{"formula": "GeI3", "sg": "R-3", "case": "under an applied pressure of 2 GPa", "xc": "PBE0", "calculated energy gap [eV]": 3.21}
{"formula": "TiHfN2", "sg": "R-3m", "xc": "r2SCAN meta-GGA", "heat of formation [eV/atom]": -1.97}
{"formula": "AsCu2LaP", "sg": "Cmmm", "xc": "AM05", "remark": "doubtful: it includes the strain energy of another functional's geometry", "heat of formation [eV/atom]": -0.70}
{"formula": "HI2Nd", "sg": "R3m", "xc": "RS-DDH", "remark": "not the ground state", "maximum spin magnetic moment on a single atom [μB]": 2.923}
{"formula": "Al5As6In2P", "sg": "R3m", "xc": "SCAN+rVV10", "calculated energy gap [eV]": 1.28}
{"formula": "MnPtS2", "sg": "R-3m", "xc": "PET-OMat-S (machine-learned potential)", "volume [Å3/atom]": 15.9}
{"formula": "NaNbS2", "sg": "P-6m2", "xc": "HSE06 hybrid DFT", "unit-cell edge length a [Å]": 3.385, "c-axis lattice parameter [Å]": 7.155, "ρ_calc [g/cc]": 4.211, "average nearest-neighbour interatomic distance [Å]": 2.574}
{"formula": "Re2S4Se2W", "sg": "P-6m2", "xc": "mBEEF", "density of states within about 0.2 eV of the Fermi energy [states/eV per atom]": 0.494}
{"formula": "PdPtV", "sg": "Pmmn", "xc": "HSE06 hybrid DFT", "density of states within about 0.4 eV of the Fermi energy [states/eV per atom]": 0.560}
{"formula": "Sc5BiSe4", "sg": "Immm", "case": "+0.5% biaxial strain in the (001) plane", "xc": "r2SCAN meta-GGA", "unit-cell edge length a [Å]": 3.963, "unit-cell parameter b [Å]": 5.628, "c-axis lattice parameter [Å]": 19.60, "ρ_calc [g/cc]": 5.695, "average nearest-neighbour interatomic distance [Å]": 2.742, "min. Bi–1NN distance [Å]": 2.814}
{"formula": "Ge2IrY", "sg": "Cmcm", "case": "at the lattice parameters of YCoGe2", "xc": "rMS-RPBEl", "density of states within about 0.2 eV of the Fermi energy [states/eV per atom]": 0.405}
{"formula": "C6H10INO2", "sg": "P-1", "case": "at 2 GPa", "xc": "r2SCAN+D3(BJ)", "calculated lowest direct bandgap [eV]": 3.995}
{"formula": "BrC5Cl2I2N", "sg": "P21/c", "xc": "rVV10", "bulk modulus [GPa]": 14}
{"formula": "chalcopyrite zinc tin antimonide", "case": "-1% isotropic strain within the (110) plane", "xc": "HSEsol+SOC", "volume [Å3/atom]": 30.2}
{"formula": "AlCo2Si", "sg": "Fm-3m", "case": "ferromagnetic", "xc": "HSE06 hybrid DFT", "C44 [GPa]": 125.0, "maximum spin magnetic moment on a single atom [μB]": 0.911, "VRH Poisson's ratio": 0.274, "longitudinal wave velocity of the polycrystalline aggregate [km/s]": 7.402, "transverse sound velocity vt of the polycrystalline aggregate [km/s]": 4.130, "ΘD (elastic) [K]": 619.6}
{"formula": "Ge4SiC", "sg": "P3m1", "xc": "MS2", "density of states within about 0.2 eV of the Fermi energy [states/eV per atom]": 0.089}
{"formula": "Ge2Sn4Se5Te", "sg": "P3m1", "case": "+4.5% shear strain between [1-100] and [11-20]", "xc": "PET-OMat-S (machine-learned potential)", "strain energy [meV/atom]": 4.081, "τ_shear [GPa]": 1.049}
{"formula": "KCdCO3Cl", "sg": "P-6m2", "xc": "PBE0", "calculated energy gap [eV]": 3.77}
{"formula": "HfIr6Ta", "sg": "Fm-3m", "xc": "RPA@r2SCAN", "heat of formation [eV/atom]": -0.81}
{"formula": "Sc5Ge3", "sg": "P63/mcm", "case": "+3% biaxial strain in the (0001) plane", "xc": "r2SCAN meta-GGA", "remark": "doubtful: the average over energy may be far from the value at the Fermi level itself, and can even change the other way", "density of states within about 0.4 eV of the Fermi energy [states/eV per atom]": 0.650}
{"formula": "Al2Ru3Ti2W", "sg": "P4mm", "xc": "r2SCAN+SOC", "volume [Å3/atom]": 14.3}
{"formula": "BaCoNi3O8", "sg": "R-3m", "xc": "r2SCAN meta-GGA", "lowest q = 0 optical phonon frequency ν_opt (minus sign if imaginary) [cm⁻¹]": -466.5}
{"formula": "Hf3Se8Ti", "sg": "R-3m", "xc": "r2SCAN+D3(BJ)", "C33 [GPa]": 36.08, "C44 [GPa]": 4.41, "VRH Poisson's ratio": 0.276}
{"formula": "Cu2GaInPt4", "sg": "I4/mmm", "xc": "HSE06 hybrid DFT", "calculated energy gap [eV]": 0.00}
{"formula": "HgMgSe3TeZn2", "sg": "Cm", "case": "+3% isotropic strain within the (001) plane", "xc": "r2SCAN meta-GGA", "volume [Å3/atom]": 27.2}
{"formula": "delafossite CuGaO2", "sg": "R-3m", "case": "+3.38% shear strain between [1-100] and [0001]", "lab value": "CuGaO2 (Pna21): optical gap 1.47 eV (at an unstated temperature, by diffuse reflectance, on a powder)", "xc": "evGW0@PBEsol", "calculated lowest direct bandgap [eV]": 3.376}
{"formula": "Cd3Se2SnTe2", "sg": "P4mm", "xc": "DFT (PBEsol)", "heat of formation [eV/atom]": -0.36}
{"formula": "Ba3Ge3Pb2SbSr3", "sg": "C2", "case": "+2% isotropic strain within the (010) plane", "xc": "SevenNet-l3i5 (machine-learned potential)", "volume [Å3/atom]": 36.4}
{"formula": "Mo2Re2SSe7", "sg": "Cm", "case": "ε_[001] = -0.8%, uniaxial", "xc": "r2SCAN+D3(BJ)", "volume [Å3/atom]": 20.0}
{"formula": "cubic Laves phase Co2Zr", "case": "+1% isotropic strain within the (001) plane", "xc": "MACE-MPA-0 (machine-learned potential)", "lowest q = 0 optical phonon frequency ν_opt (minus sign if imaginary) [cm⁻¹]": 102.4}
{"formula": "Co4IrTa", "sg": "F-43m", "case": "-1.5% isotropic strain within the (001) plane", "xc": "DFT (PBEsol)", "net spin moment [μB/atom]": 0.80}
{"formula": "nickel trialuminide (NiAl3)", "sg": "Pmmm", "case": "-0.8% isotropic strain within the (010) plane", "xc": "r2SCAN meta-GGA", "longest Ni–neighbour distance in the first coordination sphere [Å]": 2.743, "lattice strain perpendicular to the (010) planes [%]": 0.658}